Calculated properties

DFT (PBE) predicts that Pb2SeTe [R-3m, No. 166] has a calculated VBM–CBM gap of 0.62 eV. Measurements on PbSe0.5Te0.5 (alloy, Fm-3m) find a band gap of 0.3 eV (300 K, optical gap).
DFT (PBE) gives Au4PbBi [F-43m, No. 216] (under biaxial strain of -1.6% in the (001) plane) an average volume per atom of 22.2 Å^3/atom.
DFT (PBE) gives Ba2HfTaO6 [P4/mmm, No. 123] (-2.4% [001] uniaxial strain) an average transverse strain of 0.496 %.
DFT (r2SCAN) gives cubic perovskite PbTiO3 an average volume per atom of 12.2 Å^3/atom. In the lab, PbTiO3 (P4mm) shows a volume of 12.67 Å³/atom (158 K, diffraction).
DFT (PBEsol) gives Mg14AlGa [Amm2, No. 38] a density of 2.110 g/cc, an average nearest-neighbour interatomic distance of 3.061 Å, a cell length a of 10.10 Å, a lattice constant b of 6.287 Å, a unit cell dimension c of 10.83 Å and a ⟨d⟩ from the Al site to its 12 NNs of 3.089 Å.
DFT (PBE) predicts that NaCrNbS4 [P2/m, No. 10] has a density of states N(E) averaged over approximately EF ± 0.2 eV of 0.264 states/eV per atom, a spin polarization P close to the Fermi level of -61.22 % and a highest spin moment of any atom of 2.441 μ_B.
DFT (PBE) predicts that RuCo5 [P2/m, No. 10] (+0.5% [010] uniaxial strain) has a distance from cobalt to the furthest atom in its first coordination sphere of 2.573 Å and an average transverse strain of -0.152 %.
DFT (r2SCAN) predicts that YScSi2O7 [C2] (+3.6% biaxial strain in the (001) plane, other dimensions held) has a low-frequency dielectric constant of 11.9.
PET-OMAD-S+D3(BJ) (machine-learned potential) predicts that MoSeTe [P-3m1, No. 164] has a min. optical phonon freq. at Γ (imag. as negative) of 33.15 cm⁻¹.
PBE+D3(BJ) predicts that InGaS2 [R3m, No. 160] has an electron effective mass m* of 0.16 mₑ.
PET-OMat-S (machine-learned potential) predicts that VSi4C5 [R3m, No. 160] has a Voigt–Reuss–Hill shear modulus of 127.0 GPa, a VRH Young's modulus of 315.1 GPa, an elastic modulus C11 of 419.4 GPa, an elastic modulus C12 of 107.6 GPa, an elastic modulus C13 of 80.16 GPa and an elastic modulus C33 of 450.4 GPa.
DFT (PBEsol) predicts that Pt2Zn3 [P6_3/mmc, No. 194] (in the unit cell of Pt2Sn3) has a bulk modulus B0 of 28 GPa.